First-principles data

Al<sub>2</sub>PAs (space group P-4m2)
functional: PW91
calculated widest gap in the density of states around E<sub>F</sub>: 1.281 eV
calculated E<sub>LUMO</sub> − E<sub>HOMO</sub>: 1.281 eV

HfZrN2Cl2 (space group R3m)
functional: HSE06@PBE
calculated widest gap in the density of states around E<sub>F</sub>: 3.151 eV
calculated E<sub>LUMO</sub> − E<sub>HOMO</sub>: 3.151 eV

Si<sub>9</sub>Ge<sub>3</sub>N<sub>16</sub> (space group P1), neutral point defect V<sub>N</sub> (site 8 of 16), 28-site supercell
functional: DFT (LDA)
calculated widest gap in the density of states around E<sub>F</sub>: 2.093 eV
calculated E<sub>LUMO</sub> − E<sub>HOMO</sub>: 0.181 eV

Zn2SnGeO6 (space group R3)
functional: DFT-PBEsol
calculated widest gap in the density of states around E<sub>F</sub>: 1.381 eV
calculated E<sub>LUMO</sub> − E<sub>HOMO</sub>: 1.381 eV

Ga4TeSeS2 (space group P3m1)
functional: r2SCAN0
calculated widest gap in the density of states around E<sub>F</sub>: 2.096 eV
calculated E<sub>LUMO</sub> − E<sub>HOMO</sub>: 2.096 eV

Mo<sub>4</sub>S<sub>3</sub>Se<sub>3</sub>Te<sub>2</sub> (space group P3m1)
functional: PBE0
calculated widest gap in the density of states around E<sub>F</sub>: 1.383 eV
calculated E<sub>LUMO</sub> − E<sub>HOMO</sub>: 1.383 eV

ZnMgO<sub>2</sub> (space group P3m1), neutral point defect O<sub>i</sub>, 36-site supercell
functional: r2SCAN+D3(BJ)
calculated widest gap in the density of states around E<sub>F</sub>: 2.248 eV
calculated E<sub>LUMO</sub> − E<sub>HOMO</sub>: 2.248 eV
observed: ZnMgO2 (alloy, P63mc): band gap 4.5 eV (film)

double perovskite MoZnBa<sub>2</sub>O<sub>6</sub>, point defect N<sub>O</sub>, 1 of 24 replaced
functional: DFT-PBE
calculated widest gap in the density of states around E<sub>F</sub>: 1.732 eV
calculated E<sub>LUMO</sub> − E<sub>HOMO</sub>: 0.000 eV

K2Sb2Al2O7 (space group P-3m1)
functional: r2SCANh
calculated widest gap in the density of states around E<sub>F</sub>: 4.517 eV
calculated E<sub>LUMO</sub> − E<sub>HOMO</sub>: 4.517 eV

YScO<sub>3</sub> (space group C2/m), neutral point defect V<sub>Y</sub>, 30-site supercell
functional: DFT-PBEsol
calculated widest gap in the density of states around E<sub>F</sub>: 3.380 eV
calculated E<sub>LUMO</sub> − E<sub>HOMO</sub>: 0.017 eV
observed: YScO3 (amorphous): band gap 6.0 eV (film)

ZnCdSSe (space group P3m1)
functional: rSCAN
calculated widest gap in the density of states around E<sub>F</sub>: 1.734 eV
calculated E<sub>LUMO</sub> − E<sub>HOMO</sub>: 1.734 eV
observed: Cd0.5Zn0.5S0.5Se0.5 (wurtzite, P63mc): band gap 2.43 eV (film, 300 K, optical transmission)

HfWO5 (space group Pmma), neutral O vacancy (site 4 of 4), 28-atom cell
functional: DFT-r2SCAN
calculated widest gap in the density of states around E<sub>F</sub>: 0.771 eV
calculated E<sub>LUMO</sub> − E<sub>HOMO</sub>: 0.000 eV

normal spinel SnMg<sub>2</sub>O<sub>4</sub> (space group Fd-3m)
functional: MS2
calculated widest gap in the density of states around E<sub>F</sub>: 2.275 eV
calculated E<sub>LUMO</sub> − E<sub>HOMO</sub>: 2.275 eV

TiSrGeO<sub>5</sub> (space group P2<sub>1</sub>/c), neutral point defect V<sub>O</sub> (site 3 of 5), 32-site supercell
functional: HSE06+D3(BJ)-ATM
calculated widest gap in the density of states around E<sub>F</sub>: 3.427 eV
calculated E<sub>LUMO</sub> − E<sub>HOMO</sub>: 3.427 eV

SnGeO4 (space group P-421m), Ag substituting for Sn, 1 in 4
functional: PBEsol0
remark: doubtful
calculated widest gap in the density of states around E<sub>F</sub>: 0.958 eV
cell spin magnetic moment: 0.000 μB
maximum local spin moment: 0.000 μB

Zn<sub>3</sub>MgO<sub>4</sub> (space group P3m1)
functional: DFT-HSE06
calculated widest gap in the density of states around E<sub>F</sub>: 2.934 eV
calculated E<sub>LUMO</sub> − E<sub>HOMO</sub>: 2.934 eV
observed: Mg0.25Zn0.75O (alloy, wurtzite, P63mc): band gap 3.8 eV (film, 300 K, optical absorption)